YLiGa (space group No. 12) | AM05 | average DOS within approximately ±0.2 eV of the Fermi level 0.559 states/eV per atom
TiPtNi2Si4 (space group Pm), -3% uniaxial strain along [001] | WC | average DOS within approximately ±0.2 eV of the Fermi level 0.568 states/eV per atom | energy difference ΔE with respect to the unstrained lattice 4.332 meV atom⁻¹ | stress along the uniaxial loading direction (positive for tension) -3.374 GPa
NiGe (space group No. 198), ε_[111] = +1%, uniaxial | OFR2 (remark: doubtful: the average over energy may be far from the value at the Fermi level itself, and can even change the other way) | average DOS within approximately ±0.2 eV of the Fermi level 0.415 states/eV per atom
Nb₂TiMo (space group No. 123), ε_[001] = +1%, uniaxial | DFT (PBEsol) | average DOS within approximately ±0.2 eV of the Fermi level 1.335 states/eV per atom | average Fermi velocity 3.982 10⁵ m/s | energy difference ΔE with respect to the unstrained lattice 0.472 meV atom⁻¹ | stress along the uniaxial loading direction (positive for tension) 1.643 GPa
ZrNbW (space group No. 74), constrained to the ZrVW lattice | r2SCAN meta-GGA | average DOS within approximately ±0.2 eV of the Fermi level 0.838 states/eV per atom
AgCu3Ga3 (space group I4mm), on the lattice of AgCu3Al3 | r2SCAN+SOC (remark: doubtful) | average DOS within approximately ±0.2 eV of the Fermi level 0.267 states/eV per atom
Zr₂V₂B₃ (space group No. 12), biaxially strained by -1% in the (010) plane | AM05 | average DOS within approximately ±0.2 eV of the Fermi level 0.649 states/eV per atom
SnBiS (space group No. 12) | r2SCAN+rVV10 | average DOS within approximately ±0.2 eV of the Fermi level 0.214 states/eV per atom
Ni₃In (space group No. 221), shear strain of +1.8% between the [110] and [001] directions | HISS | average DOS within approximately ±0.2 eV of the Fermi level 0.204 states/eV per atom | near-E_F spin polarization 13.51 % | maximum site-projected spin moment 0.854 μB
WCo5 (space group Cmmm), on the lattice of MnCo5 | DFT (PBEsol) | average DOS within approximately ±0.2 eV of the Fermi level 1.306 states/eV per atom | near-E_F spin polarization -15.93 % | maximum site-projected spin moment 0.876 μB
HgIrF6 (space group R-3) | PBEsol+SOC (remark: doubtful: the run may have ended in a false, metastable or unconverged electronic or spin state) | average DOS within approximately ±0.2 eV of the Fermi level 0.690 states/eV per atom | maximum site-projected spin moment 0.017 μB
RhAl3 (space group P63/mmc) | DFT (PBEsol) | average DOS within approximately ±0.2 eV of the Fermi level 0.212 states/eV per atom | G_VRH 56.53 GPa | VRH-averaged elastic modulus E 150.1 GPa | elastic stiffness constant C11 235.3 GPa | elastic stiffness constant C12 163.3 GPa | elastic stiffness constant C13 48.24 GPa
Mn₂CoPb₃ (space group No. 65), constrained to the Mn₂CoSn₃ lattice | DFT (PBEsol) | average DOS within approximately ±0.2 eV of the Fermi level 0.785 states/eV per atom | near-E_F spin polarization -46.58 % | maximum site-projected spin moment 2.236 μB | atomic orbital magnetic moment (most magnetic element) 0.070 μB
CoPd₃ (space group No. 166), pressure: 5 GPa | HSE06 hybrid DFT | average DOS within approximately ±0.2 eV of the Fermi level 0.388 states/eV per atom | near-E_F spin polarization -37.86 % | maximum site-projected spin moment 2.330 μB [measured: CoPd3 (alloy, Fm-3m) at ambient pressure: ordered moment 2 μB (for Co, neutron diffuse scattering)]
CaMn₂P₂ (space group No. 139), (001) biaxial strain, ε_∥ = +1%, ε_⊥ = 0 | TM | average DOS within approximately ±0.2 eV of the Fermi level 0.659 states/eV per atom | near-E_F spin polarization -48.89 % | maximum site-projected spin moment 1.176 μB [measured: unstrained CaMn2P2 (P-3m1): ordered moment 4.2 μB (single crystal, for Mn, 6 K, single-crystal neutron diffraction)]
Ti2NbB4 (space group Immm) | MS0 | average DOS within approximately ±0.2 eV of the Fermi level 0.276 states/eV per atom
Cu₆Ga (space group No. 166), constrained to the Cu₆Pb lattice | r2SCAN+SOC | average DOS within approximately ±0.2 eV of the Fermi level 0.325 states/eV per atom
HfCr₄Al₃ (space group No. 123) | HSE06 hybrid DFT (remark: doubtful: it relaxed to a cell whose proportions differ from the given one's by over 8%) | average DOS within approximately ±0.2 eV of the Fermi level 0.281 states/eV per atom | near-E_F spin polarization -50.64 % | G_VRH 76.88 GPa | VRH-averaged elastic modulus E 177.0 GPa | elastic stiffness constant C11 144.3 GPa | elastic stiffness constant C12 35.40 GPa
Pt5GeP (space group P4/mmm) | GAM | average DOS within approximately ±0.2 eV of the Fermi level 0.411 states/eV per atom | G_VRH 68.80 GPa | VRH-averaged elastic modulus E 184.5 GPa | elastic stiffness constant C11 276.0 GPa | elastic stiffness constant C12 213.2 GPa | elastic stiffness constant C13 118.7 GPa
Ag₄Al₃ (space group No. 107), biaxially strained by +2.4% in the (001) plane | r2SCAN meta-GGA | average DOS within approximately ±0.2 eV of the Fermi level 0.395 states/eV per atom | half-trace of the in-plane stress tensor (compression negative) 1.631 GPa
VPtGa (space group No. 194) | DFT-LDA (remark: not the ground state; doubtful) | average DOS within approximately ±0.2 eV of the Fermi level 1.002 states/eV per atom
LiYbCd (space group No. 187), ε_[112̄0] = -1.5%, uniaxial | DFT (PBEsol) | average DOS within approximately ±0.2 eV of the Fermi level 0.726 states/eV per atom | energy difference ΔE with respect to the unstrained lattice 0.840 meV atom⁻¹ | stress along the uniaxial loading direction (positive for tension) -0.625 GPa
TaNbSi₃C₅ (space group No. 156), ε_[11̄00] = +2%, uniaxial | MS2 | average DOS within approximately ±0.2 eV of the Fermi level 0.307 states/eV per atom
PdNiIn4 (space group P4/mmm) | r2SCAN meta-GGA | average DOS within approximately ±0.2 eV of the Fermi level 0.433 states/eV per atom
Ba₃Zn₂Pb₂Ge₂ (space group No. 8) | r2SCAN+SOC | average DOS within approximately ±0.2 eV of the Fermi level 0.211 states/eV per atom
NiCuSn (space group No. 74), pressure: 4.5 GPa | HISS | average DOS within approximately ±0.2 eV of the Fermi level 0.282 states/eV per atom
Mn6FeInO2 (space group Fm-3m), -1.2% biaxial strain in the (001) plane | DFT (PBEsol) | average DOS within approximately ±0.2 eV of the Fermi level 0.724 states/eV per atom | near-E_F spin polarization -16.29 % | maximum site-projected spin moment 2.906 μB | energy difference ΔE with respect to the unstrained lattice 2.162 meV atom⁻¹ | half-trace of the in-plane stress tensor (compression negative) -2.108 GPa
HfCuIn (space group No. 189) | r2SCAN-L | average DOS within approximately ±0.2 eV of the Fermi level 0.334 states/eV per atom
CaYB2S6 (space group R-3), at 2 GPa | r2SCAN+rVV10 | average DOS within approximately ±0.2 eV of the Fermi level 0.692 states/eV per atom
Y₂Pt₅P₂ (space group No. 123) | HSE06 hybrid DFT (remark: doubtful) | average DOS within approximately ±0.2 eV of the Fermi level 0.201 states/eV per atom
Co3Pd5 (space group P4/mmm), +3% biaxial strain in the (001) plane | DFT-LDA | average DOS within approximately ±0.2 eV of the Fermi level 1.168 states/eV per atom | near-E_F spin polarization -74.56 % | maximum site-projected spin moment 1.965 μB | magneto-crystalline anisotropy energy per atom (positive values indicate an easy axis) -0.089 meV atom⁻¹ | magnetocrystalline anisotropy energy density (positive for an easy axis) -1.089 MJ/m³ | atomic orbital magnetic moment (most magnetic element) 0.097 μB
Sb2Al3PAs4 (space group Imm2) | vdW-DF-cx | average DOS within approximately ±0.2 eV of the Fermi level 0.353 states/eV per atom